CoNiTi<sub>2</sub>O<sub>6</sub> (space group R3), +0.5% uniaxial strain along [0001] | GGA-PBEsol | mean transverse strain: -0.131 %
CoNbSi<sub>2</sub> (space group Pmmm) | GGA-PBE | formation energy: -0.28 eV/atom
Li<sub>2</sub>PtGa (space group F-43m) | GGA-PBE | volume: 14.1 Å³/atom; vs measured: volume = 13.97 Å³/atom (diffraction)
cubic perovskite PbGeO<sub>3</sub>, -1% uniaxial strain along [001] | SevenNet-0+D3(BJ) (machine-learned potential) | volume: 11.5 Å³/atom; vs measured: unstrained PbGeO3 (R-3): volume = 17.08 Å³/atom (293 K, diffraction)